## Ta2WCu [P4/mmm], (110) surface, 9.2 Å film
r2SCAN results
mean nearest-neighbor separation: 2.676 Å
film thickness t from the outermost nuclear positions: 6.828 Å
minimum nearest-neighbour distance: 2.669 Å

## BaRuPtO6 [P312], neutral Cu interstitial, 27-atom cell, from the pure elements
r2SCAN results
energy of formation: -0.81 eV

## VPt2S4Te2 [C2/m, monoclinic]
r2SCAN+D3(BJ) results
length of lattice vector a: 18.80 Å
b-axis lattice constant: 3.551 Å
c: 5.836 Å
density: 7.060 g/cc
mean nearest-neighbor separation: 2.453 Å
lattice parameter β (conventional cell): 95.48 deg

## Pd4Ga3Ge [R3]
PBEsol results
DOS near EF (about ±0.4 eV): 0.238 states/eV per atom

## Cd6SSe5 [P31m, trigonal]
HSE06 results
calculated minimum direct band gap: 1.613 eV

## LaNiO3 [R-3c, rhombohedral]
PBEsol+DMFT results
calculated VBM–CBM gap: 0.00 eV
experiment: band gap 0 eV (a metal, no gap)

## CaMn4Ge6(001) surface [I-42m, tetragonal], 4.4-Å-thick slab
HSEsol results
remark: doubtful: it includes the strain energy of another functional's geometry
surface energy γ: 0.89 J/m²

## SnPb7S2Se2Te4 [I4mm, tetragonal]
PBEsol results
density: 7.943 g/cc
mean nearest-neighbor separation: 2.984 Å
length of lattice vector a: 6.234 Å
c: 24.76 Å
Pb–neighbour distance averaged over the 6 closest atoms: 3.115 Å
Sn–neighbour distance averaged over the 6 closest atoms: 3.097 Å

## ScOCl, 2D form
HISS results
VBM depth below vacuum: 9.93 eV

## CaLa4Ag5(110) surface [P4/mmm, tetragonal], 10.5-Å-thick slab
HISS results
work function Φ: 2.89 eV

## Co2Ag2Cu [R3m, rhombohedral], neutral cobalt-on-silver antisite defect (Co_Ag) (next to 6 Ag, 3 Co and 3 Cu), 35-atom supercell, referenced to the pure elements
SOGGA11 results
remark: doubtful: it includes the strain energy of another functional's geometry
energy of formation: -0.25 eV

## TiSnS2Se2 [Cm, monoclinic], arsenic on the sulfur site (As_S) (site 3 of 3), 1 in every 12 substituted
LDA results
remark: doubtful: it includes the strain energy of another functional's geometry
energy of substitution: 1.76 eV

## Ag5Cu2(100) surface [C2/m, monoclinic], 4.7-Å-thick slab
N12 results
work function Φ: 4.03 eV

## rock-salt ScN [Fm-3m, cubic], rhenium on the scandium site (Re_Sc), 1 in every 16 substituted
r2SCAN results
remark: doubtful
energy of substitution: 4.47 eV

## SnGe [P2_1, monoclinic]
HISS results
calculated VBM–CBM gap: 0.65 eV

## LuYO4(010) surface [Cm, monoclinic], 5.4-Å-thick slab
TM results
remark: doubtful: it includes the strain energy of another functional's geometry
surface energy γ: 1.66 J/m²